Computed values

crystal  space group  case  functional  remark  result  observed
monoclinic SnTi2SSe5  Cm, #8  -  r2SCAN+D3(BJ)  -  volumetric mass density 5.110 g/cm^3; average nearest-neighbor distance 2.524 Å; unit-cell edge length a 6.345 Å; b 10.87 Å; c-axis length 6.042 Å; conventional unit-cell parameter β 90.06 °  -
trigonal InNi2CuSb  P3m1, #156  -  PET-OMat-S (machine-learned potential)  -  bulk elastic modulus 111 GPa  -
monoclinic TaHfTeSSe2  Pm, #6  (001) in-plane biaxial strain of +1.2%  r2SCAN+rVV10  -  mean density of states in a window of roughly ±0.4 eV centred on EF 0.449 states/eV per atom; E_strained − E_unstrained 3.303 meV/atom; mean in-plane stress (negative in compression) 1.740 GPa  -
tetragonal MnAg2Sr2O2Se2  I4/mmm, #139  -  HSE  -  magnetic moment 0.54 μB/atom  -
L12 TiCo3  Pm-3m  -0.75% uniaxial strain along [111]  GGA-PBEsol  -  ⟨vF⟩ 2.438 10⁵ m/s  -
Sn2Zn2SeTe3  P3m1  -  SevenNet-0+D3(BJ) (machine-learned potential)  -  average volume per atom 33.2 A^3/atom  -
rhombohedral Cu3Mn3Se8  R-3m, #166  120° spin configuration  DFT-LDA  -  magnetic moment 0.00 μB/atom  -
monoclinic In2Cu2S3Te  C2, #5  -  HSE  -  unit-cell edge length a 12.88 Å; b 5.739 Å; c-axis length 5.725 Å; volumetric mass density 5.095 g/cm^3; average nearest-neighbor distance 2.419 Å; conventional unit-cell parameter β 116.6 °  -
tetragonal CuBaPS4  I-4, #82  -  GGA-PBEsol  -  calculated energy gap 1.99 eV  -
BeZn5Se2Te4  P3m1  -  MVS  -  electron effective mass m* 0.24 mₑ  -
MoPt3  Pm-3m  -  AM05  -  mean density of states in a window of roughly ±0.2 eV centred on EF 1.273 states/eV per atom; ⟨vF⟩ 2.909 10⁵ m/s; spin polarization P close to the Fermi level 6.03 %; maximum local spin moment 1.035 μB  -
NaCl-type potassium bromide  -  under uniaxial strain of +3% in the [111] direction  GGA-PBEsol  without LO-TO splitting  highest phonon wavenumber at q = 0 (without LO–TO splitting) 112 1/cm  KBr (Fm-3m): highest zone-centre phonon 115 cm⁻¹ (film, far-infrared transmission)
orthorhombic Sc4AsTeSeS  Imma, #74  Imma-ordered, unlike-pair fraction 100%  GGA-PBEsol  -  mean density of states in a window of roughly ±0.4 eV centred on EF 0.446 states/eV per atom; ΔE relative to the P2/m configuration 3.223 meV/atom  -
Hg2GeSiP4  I-4  -  AM05  doubtful: it includes the strain energy of another functional's geometry  formation energy from the elements -0.05 eV per atom  -
cubic AuPt  Pm-3m, #221  -  MACE-MPA-0 (machine-learned potential)  -  average volume per atom 17.0 A^3/atom  -
L10 PtCo  -  -  SOGGA  -  average volume per atom 12.8 A^3/atom  volume 13.34 Å³/atom (diffraction)